{"compound": "TeSe", "space_group": "P1, #1", "system": "under uniaxial strain of -0.5% in the [100] direction", "method": "rev-vdW-DF2", "remark": "doubtful: it relaxed to a cell whose proportions differ from the given one's by over 8%", "average volume per atom [Å3/atom]": 29}
{"compound": "Sc3FeO6", "space_group": "Cmc21, #36", "system": "FM ordering", "method": "DFT-PBEsol", "average volume per atom [Å3/atom]": 11}
{"compound": "Be2BO3H", "space_group": "R-3c, #167", "system": "under biaxial strain of -3% in the (0001) plane", "method": "DFT-HSE06", "average volume per atom [Å3/atom]": 9}
{"compound": "CaZrN2", "space_group": "I-42d, #122", "method": "DFT-r2SCAN", "average volume per atom [Å3/atom]": 17}
{"compound": "Nb7Cu", "space_group": "I4/mmm, #139", "method": "vdW-DF3-opt1", "average volume per atom [Å3/atom]": 17}
{"compound": "Cu6InO8", "space_group": "Fm-3m", "method": "DFT-PBEsol", "average volume per atom [Å3/atom]": 13}
{"compound": "NaIn2Br3", "space_group": "Immm, #71", "method": "DFT-PBEsol", "average volume per atom [Å3/atom]": 32}
{"compound": "ScInCS", "space_group": "P2/m, #10", "system": "under uniaxial strain of +0.5% in the [001] direction", "method": "DFT-r2SCAN", "average volume per atom [Å3/atom]": 16}
{"compound": "Ru9Co", "space_group": "P-6m2, #187", "method": "BEEF-vdW", "average volume per atom [Å3/atom]": 14}
{"compound": "Sn3Si3N8", "space_group": "C2, #5", "method": "DFT-r2SCAN", "average volume per atom [Å3/atom]": 12}
{"compound": "Ru4NiAl5", "space_group": "C2/m, #12", "system": "under uniaxial strain of +3% in the [010] direction", "method": "r2SCAN+rVV10", "average volume per atom [Å3/atom]": 13}
{"compound": "Nb4P5", "space_group": "I4/m, #87", "method": "MACE-MPA-0 (machine-learned potential)", "average volume per atom [Å3/atom]": 17}
{"compound": "SrSiNbVO8", "space_group": "P3, #143", "method": "LDA+U", "average volume per atom [Å3/atom]": 14}
{"compound": "LaZrAgN", "space_group": "Cmcm, #63", "system": "under biaxial strain of +1% in the (100) plane", "method": "PET-MAD-S 1.6 (machine-learned potential)", "average volume per atom [Å3/atom]": 20}
{"compound": "Rb2CaSe2O8", "space_group": "R-3m, #166", "system": "under biaxial strain of -0.75% in the (0001) plane", "method": "PET-OMat-S (machine-learned potential)", "average volume per atom [Å3/atom]": 16}
{"compound": "InS", "space_group": "I4/mmm, #139", "method": "PET-OMat-S (machine-learned potential)", "average volume per atom [Å3/atom]": 23, "experimental value": "InS (Pnnm): volume 23.29 Å³/atom (diffraction)"}
{"compound": "Ti2Sn3S5Se5", "space_group": "Cm", "system": "+1.5% biaxial strain in the (001) plane", "method": "rev-vdW-DF2", "average volume per atom [Å3/atom]": 24}
{"compound": "NaScS2", "space_group": "P63/mmc", "method": "DFT-PBEsol", "average volume per atom [Å3/atom]": 20}
{"compound": "Pb2S3", "space_group": "R-3, #148", "method": "r2SCAN+rVV10", "average volume per atom [Å3/atom]": 27}
{"compound": "MgSc2Ir", "space_group": "P4/mmm", "method": "PET-OMat-S (machine-learned potential)", "average volume per atom [Å3/atom]": 20}
{"compound": "InAlWO6", "space_group": "P-31c, #163", "system": "under biaxial strain of +2.4% in the (11-20) plane", "method": "DFT-r2SCAN", "average volume per atom [Å3/atom]": 11}
{"compound": "In3GaP4", "space_group": "R-3m, #166", "system": "external pressure of 3 GPa", "method": "PET-MAD-S 1.6 (machine-learned potential)", "average volume per atom [Å3/atom]": 19}
{"compound": "SnBiO4", "space_group": "I-4m2", "method": "optB88-vdW", "average volume per atom [Å3/atom]": 17}
{"compound": "Hf4Ru3Zn", "space_group": "P4/mmm, #123", "system": "external pressure of 8 GPa", "method": "DFT-r2SCAN", "average volume per atom [Å3/atom]": 16}